At the optPBE-vdW level, trigonal Ca3Mg2Cu2P4 (space group P-3m1, #164) shows an electron band mass of 0.48 m0.
At the DFT (r2SCAN) level, rhombohedral Cd2Hg2ZnS5 (space group R3m, #160) (-1.5% (0001) biaxial strain) shows a strain energy per atom of 3.287 meV per atom and an average in-plane stress (tensile positive) of -1.444 GPa.
According to DFT (r2SCAN), Ba2Ta2O7 (space group C2/m) has an electron band mass of 0.59 m0.
According to rVV10, triclinic HfSnTe3S (space group P-1, #2) (remark: doubtful: it relaxed to a cell whose proportions differ from the given one's by over 8%) has a near-Fermi-level density of states (DOS, window half-width ≈ 0.4 eV) of 0.513 states/eV per atom and an enthalpy of mixing ΔH_mix from the C2/m end members HfSnS4 and HfSnTe4 of -0.732 meV per atom.
According to DFT (r2SCAN), orthorhombic Zr2CB (space group Pmma, #51) has a ρ of 6.139 g/cc, a mean nearest-neighbour distance of 2.379 angstrom, a lattice parameter a of 5.308 angstrom, a unit cell dimension b of 3.460 angstrom, a length of lattice vector c of 6.046 angstrom and a mean distance between the boron site and the 6 closest atoms of 2.442 angstrom.
According to HSEsol, omega-Ti (-0.75% uniaxial deformation along [0001]) has a mean atomic volume of 16.4 Å^3/atom. Measurements on unstrained Ti (P63/mmc) find a volume of 17.66 Å³/atom (diffraction).
According to GLLB-SC, trigonal AlBNP (space group P3m1, #156) (+0.75% (0001) biaxial strain) has a calculated E_g of 2.21 eV.
At the DFT (PBEsol) level, monoclinic CoZnSi (space group P21/m, #11) shows a mean distance between the zinc site and the 10 closest atoms of 2.642 angstrom.
At the PET-OMat-S (machine-learned potential) level, monoclinic Li2CdSiSe3Te (space group Cm, #8) shows a bulk elastic modulus of 32 GPa.
According to DFT (PBEsol), rhombohedral ordered PbSe0.2Te0.8 (space group R-3m, #166) has a calculated E_g of 0.53 eV.
According to DFT (r2SCAN), tetragonal YPdHgGe2 (space group I-4m2, #119) (remark: without LO-TO splitting) has a top zone-centre optical mode of 278 1/cm.
At the DFT (PBEsol) level, orthorhombic IrAlS (space group Pmn21, #31) shows an electron band mass of 0.61 m0.
At the rVV10 level, tetragonal ZnAt2 (space group P42/nmc, #137) shows an electron band mass of 0.11 m0.
According to DFT (PBEsol), TlSe-type In0.5Ga0.5Te (+1% (110) biaxial strain) has a mean atomic volume of 28.9 Å^3/atom.
According to DFT (r2SCAN), Ca2C4N4Se3S (space group P1) has a formation energy from the elements of -0.44 eV per atom.
At the hybrid DFT (HSE06) level, Sr2Fe2OS2Br2 (space group I4/mmm) shows a highest spin moment of any atom of 3.605 Bohr magnetons.
At the TM level, orthorhombic RbPSSe2 (space group Immm, #71) shows a mean atomic volume of 28.7 Å^3/atom.
At the HISS level, orthorhombic MgCu3B (space group Amm2, #38) shows a near-Fermi-level density of states (DOS, window half-width ≈ 0.2 eV) of 0.250 states/eV per atom.
At the DFT (PBEsol) level, cubic MgAuPtAl (space group F-43m, #216) (lattice fixed to that of MgRhPtAl) shows an electron-phonon coupling constant λ of 0.408 and an electron mean free path at 300 K of 19.57 nm.
At the DFT (r2SCAN) level, monoclinic CuAlSSe (space group Cc, #9) shows a ρ of 4.203 g/cc, a mean nearest-neighbour distance of 2.306 angstrom, a lattice parameter a of 7.697 angstrom, a unit cell dimension b of 7.699 angstrom, a length of lattice vector c of 6.584 angstrom and a β (conventional cell) of 125.3 °.
According to DFT (r2SCAN), cubic MnRh2Ga (space group Fm-3m, #225) (-0.75% uniaxial deformation along [001]) has a softest optical mode frequency at q = 0 (negative if unstable) of 188.4 1/cm.
At the DFT (r2SCAN) level, rhombohedral BaSrICl3 (space group R3m, #160) (remark: doubtful: the cell and its end members may not have kept one structure) shows an enthalpy of mixing ΔH_mix from the R-3m end members BaSrCl4 and BaSrI4 of 13.90 meV per atom.
At the optB88-vdW level, cubic Ta3Mo5 (space group Im-3m, #229) shows a formation energy from the elements of -0.16 eV per atom.
At the SevenNet-l3i5+D3(BJ) (machine-learned potential) level, tetragonal K2FeGeTe4 (space group I-42m, #121) (+0.5% uniaxial deformation along [001]) (remark: without LO-TO splitting) shows a top zone-centre optical mode of 201 1/cm.
At the HSE06+D3(BJ) level, monoclinic BiSb3S4Se2 (space group Cm, #8) shows an electron band mass of 0.22 m0.
According to r2SCAN+D3(BJ), orthorhombic Cd2Zn2S3Se (space group Cmm2, #35) has an electron band mass of 0.16 m0.
According to DFT (r2SCAN), Pb2HgSnS4 (space group Pmm2) has a near-Fermi-level density of states (DOS, window half-width ≈ 0.4 eV) of 0.133 states/eV per atom.
According to hybrid DFT (HSE06), Zr2AuAg (space group Cmmm) (remark: doubtful: it relaxed to a cell whose proportions differ from the given one's by over 8%) has a formation energy from the elements of -0.21 eV per atom.
At the PET-OMat-S (machine-learned potential) level, orthorhombic MnZn5 (space group Cmmm, #65) shows a bulk elastic modulus of 82 GPa.
At the HISS level, rhombohedral ordered Cd0.5Hg0.5S (space group R3m, #160) (at p = 1.5 GPa) shows a calculated E_g of 1.50 eV.
According to HISS, trigonal KNaSbH (space group P3m1, #156) has a bulk elastic modulus of 14 GPa.
At the DFT (PBEsol) level, rhombohedral NaNCO (space group R3m, #160) shows a mean atomic volume of 14.2 Å^3/atom. When it is measured, the volume is 13.93 Å³/atom (diffraction).